beta1-trinickel silicide, +2% (110) biaxial strain, out-of-plane dimension fixed by r2SCAN => N(E) within ~0.2 eV of E_F 0.579 states/eV per atom, mean Fermi velocity ⟨v_F⟩ 1.520 10⁵ m/s, strain-induced change in total energy 13.93 meV per atom, average of the two in-plane principal stresses (tension taken as positive) 10.17 GPa
C12H12Br2Cl2CuN2 (space group P-1, No. 2), (001)-plane biaxial strain: +3% by rVV10 => largest local spin magnetic moment μ_spin 0.475 μ_B
cubic perovskite SrNbO3 (space group Pm-3m) by rSCAN => formation energy per atom -3.15 eV/atom
rocksalt calcium oxide, under uniaxial strain of -2.4% in the [110] direction by HSE06 => computed smallest direct gap 5.660 eV, strain-induced change in total energy 5.074 meV per atom, uniaxial stress (+ tensile, − compressive) -4.954 GPa [measured: unstrained CaO (NaCl type, Fm-3m): smallest direct gap = 6.88 eV (single crystal, 2 K, direct gap at X point)]
AgSc2Zn (space group Cmcm, No. 63) by LAK => computed energy gap 0.00 eV
nitronium nitrate (dinitrogen pentoxide) by r2SCAN+D3(BJ) (remark: doubtful) => hole effective mass m_h* harmonically averaged over directions 3.193 m0
Au3ErLi2 (space group P4/mmm, No. 123), same cell size and shape as LaLi2Au3 by HSE06 (remark: doubtful: the run may have ended in a false, metastable or unconverged electronic or spin state) => total magnetic moment per atom 0.39 μ_B/atom
C7H9NO2S (space group P1), +1.5% biaxial strain in the (100) plane by r2SCAN+D3(BJ) => volume 9.6 Å3/atom [measured: unstrained C7H9NO2S (P1): volume = 10.14 Å³/atom (295 K, diffraction)]
wurtzite lithium bromide (space group P63mc, No. 186), external pressure of 4.5 GPa by r2SCAN => computed energy gap 6.06 eV [measured: LiBr (Fm-3m) at ambient pressure: band gap = 7.6 eV]
AgPS2 (space group P4mm) by MACE-MPA-0 (machine-learned potential) => lowest ω_opt(Γ) (< 0 if imaginary) -233.6 cm⁻¹
C6VZr5 (space group C2/m, No. 12) by HSE06 (remark: doubtful: it includes the strain energy of another functional's geometry) => formation energy per atom -0.85 eV/atom
Ba2Au3Pb4As (space group P-4m2) by r2SCAN+SOC => formation energy per atom -0.51 eV/atom